Computed values

Ga1 Mo1 O3 [C2/c]
functional: r2SCAN+U
net moment: 0.00 μB/atom

Ce3 N6 Ta2(101) surface [I4/mmm]
functional: r2SCAN
surface energy: 1.39 J/m2

Tl2HgSnTe4 [I-42m]
functional: r2SCAN+rVV10
volume: 32.5 Å³/atom
experiment: volume = 31.54 Å³/atom (175 K, diffraction)

Ba6PtAu [P-31c]
functional: r2SCAN
density: 4.86 g/cm³
energy above competing phases: 7 meV/atom
cohesive energy: 3.17 eV/atom
states at Fermi level: 0.68 per eV per atom

C4 Nb3 Ti1 [Cmmm]
functional: G0W0@r2SCAN
lifetime of electrons at 2 eV by G0W0: 8.4 fs
inelastic mean free path of electrons at 2 eV by G0W0: 3.7 nm
inelastic mean free path of electrons at 5 eV by G0W0: 1.2 nm
lifetime of holes at 2 eV by G0W0: 12.6 fs
inelastic mean free path of holes at 2 eV by G0W0: 9.4 nm

BaTa7O9 [P4/mmm]
functional: the Boltzmann equation for a metal (on r2SCAN's electron-phonon coupling, with PBEsol's spin-orbit correction)
mean free path of electrons at 300 K in r2SCAN, with any correction for spin-orbit coupling: 8.4 nm
phonon-limited resistivity at 300 K: 40.89 μΩ cm
resistivity at 300 K of a square wire 8 nm wide in r2SCAN, with any correction for spin-orbit coupling: 53.4 μΩ cm
Drude lifetime of the electrons at 300 K in r2SCAN, with any correction for spin-orbit coupling: 15.3 fs
ratio of the highest to the lowest resistivity by direction in r2SCAN, with any correction for spin-orbit coupling: 10.06
phonon-limited resistivity at 300 K along the best direction in r2SCAN, with any correction for spin-orbit coupling: 28.62 μΩ cm

Ag1 Cu1 Sn1 [P6_3/mmc]
functional: vdW-DF3-opt2
density: 8.97 g/cm³
states at Fermi level: 0.291 per eV per atom

orthorhombic perovskite yttrium scandate
functional: r2SCAN
electrons' distance to the next band at their edge: 0.10 eV
holes' least distance to the next band, among the states near their edge: 0.07 eV
hole mass in the lightest direction: 0.62 mₑ
hole mass in the heaviest direction: 4.51 mₑ
distance from the holes' edge to the other spin's: 0.00 eV
holes' distance to the next band at their edge: 0.14 eV